DFT results

SevenNet-0 (machine-learned potential) run on ZrCrN2 (P-6m2) (remark: not the ground state) finished: incompressibility = 203 GPa
DFT (r2SCAN) run on FeRbS2O8 (No. 164) finished: largest single-site spin moment (m_max) = 4.210 Bohr magnetons
DFT-PBE run on bcc indium metal finished: mass per unit volume = 6.846 g/cm3, mean nearest-neighbour distance = 3.307 Å, lattice parameter a = 3.819 Å, mean distance d_avg of the 8 nearest atoms from the In site = 3.307 Å; vs experimental value: In (A6, tetragonal, I4/mmm): density 7.28 g/cm³ (x-ray)
DFT-PBE run on SiGe (No. 51), +3.6% shear strain between [010] and [100] finished: elastic strain energy = 3.704 meV/atom, τ = 1.500 GPa
SevenNet-l3i5 (machine-learned potential) run on CSi3O8 (No. 143) finished: lowest zone-centre optic mode frequency (negative when imaginary) = -93.62 1/cm
HSE06@PBE run on Ga4PAs3 (No. 121), -4.5% biaxial strain in the (001) plane finished: calculated energy band gap = 1.45 eV; vs experimental value: Ga4PAs3 (alloy, F-43m): band gap 1.72 eV (film, photoluminescence)
DFT (r2SCAN) run on Al2PAs (No. 156), +1.5% biaxial strain in the (0001) plane finished: elastic strain energy = 5.539 meV/atom, mean in-plane stress (negative in compression) = 2.670 GPa
DFT (r2SCAN) run on boron antimonide, sheet finished: conduction band minimum below the vacuum level = 4.22 eV
PBE+D3(BJ) run on VInN2Cl2 (No. 8), -2% biaxial strain in the (100) plane finished: mean atomic volume = 18.3 A^3/atom
PET-OMAD-S (machine-learned potential) run on GaIn2Sb3 (No. 156) finished: incompressibility = 43 GPa
DFT-PBEsol run on Ge3Si3N8 (No. 174), -3% biaxial strain in the (0001) plane, other dimensions held finished: mean nearest-neighbour distance = 1.735 Å, min. Si–1NN distance = 1.697 Å, largest Si–ligand distance in the first coordination shell = 1.732 Å
DFT-PBEsol run on InSc3BN5 (No. 107) finished: mass per unit volume = 4.995 g/cm3, mean nearest-neighbour distance = 1.917 Å, lattice parameter a = 3.221 Å, c = 21.18 Å, mean distance d_avg of the 6 nearest atoms from the B site = 2.033 Å
PW91 run on nickel (No. 225) finished: mean density of states in a window of roughly ±0.2 eV centred on EF = 1.608 states/eV per atom, average vF = 2.917 10⁵ m/s, spin polarization P close to the Fermi level = -79.05 %, largest single-site spin moment (m_max) = 0.651 Bohr magnetons; vs experimental value: ordered moment 0.6 μB (fcc, for Ni, 0 K, neutron diffraction)
PET-OMat-S (machine-learned potential) run on TaNbCN (P3m1), +2.4% uniaxial strain along [0001] finished: mean atomic volume = 11.5 A^3/atom
GW (G0W0@PBE) run on anatase titanium(IV) oxide (No. 141), +2% uniaxial strain along [001], other dimensions held finished: calculated direct band gap = 4.022 eV; vs experimental value: unstrained TiO2 (anatase, I41/amd): smallest direct gap 3.5 eV
DFT-PBE run on Al2Au3Ni3 (No. 160), at 20 GPa finished: mean density of states in a window of roughly ±0.2 eV centred on EF = 0.495 states/eV per atom
DFT (LDA) run on Tl2TeCl6 (No. 225) finished: electron band mass = 0.42 m₀
DFT-PBEsol run on SnGeSeTe (No. 123) finished: polycrystalline shear modulus in the Voigt-Reuss-Hill approximation = 33.17 GPa, modulus of elasticity (Hill average) = 81.95 GPa, C11 = 92.34 GPa, C12 = 54.17 GPa, C13 = 4.86 GPa, C33 = 151.7 GPa
DFT (r2SCAN) run on Heusler AlRu2Ti (No. 225) finished: E_f = -0.84 eV atom⁻¹
PBE0@PBE run on MgZnTe2 (Cm) finished: calculated direct band gap = 3.109 eV
optB88-vdW run on VTi3C2N2 (No. 8) finished: mean density of states in a window of roughly ±0.2 eV centred on EF = 0.428 states/eV per atom
hybrid DFT (HSE06) run on B4 magnesium monoxide finished: calculated direct band gap = 5.094 eV; vs experimental value: MgO (Fm-3m): band gap 7.8 eV (direct)
PET-OMat-S (machine-learned potential) run on GaB3P4 (No. 38), Imm2 order finished: mean atomic volume = 13.9 A^3/atom
DFT (LDA) run on Y2BiO2 (I4/mmm), -0.75% biaxial strain in the (001) plane finished: elastic strain energy = 1.398 meV/atom, mean in-plane stress (negative in compression) = -1.605 GPa
DFT-PBEsol run on ScGaO3 (R-3), R-3 order with 25% unlike pairs finished: mass per unit volume = 5.076 g/cm3, mean nearest-neighbour distance = 1.969 Å
optB86b-vdW run on NbWMoS6, sheet finished: mean density of states in a window of roughly ±0.2 eV centred on EF = 0.365 states/eV per atom
DFT (LDA) run on Ga8Se7S (No. 6) finished: mean atomic volume = 23.3 A^3/atom
PET-OMat-S (machine-learned potential) run on Ga6BSi2 (No. 189) finished: lowest zone-centre optic mode frequency (negative when imaginary) = -43.87 1/cm
RPBE run on Ga2Sc2YN5 (No. 160) finished: calculated energy band gap = 0.93 eV
PET-OMat-S (machine-learned potential) run on Mn3TeO6 (R-3), -1.5% biaxial strain in the (11-20) plane (remark: not the ground state) finished: mean atomic volume = 12.5 A^3/atom; vs experimental value: unstrained Mn3TeO6 (R-3): volume 12.11 Å³/atom (293 K, diffraction)
GW (G0W0@PBE) run on Ga4SeS3 (P3m1), +1.5% biaxial strain in the (0001) plane finished: calculated direct band gap = 2.045 eV
DFT-PBE run on Pt5Pd4Fe2Mn (No. 25), +2% uniaxial strain along [010] finished: magnetic moment = 1.07 μ_B/atom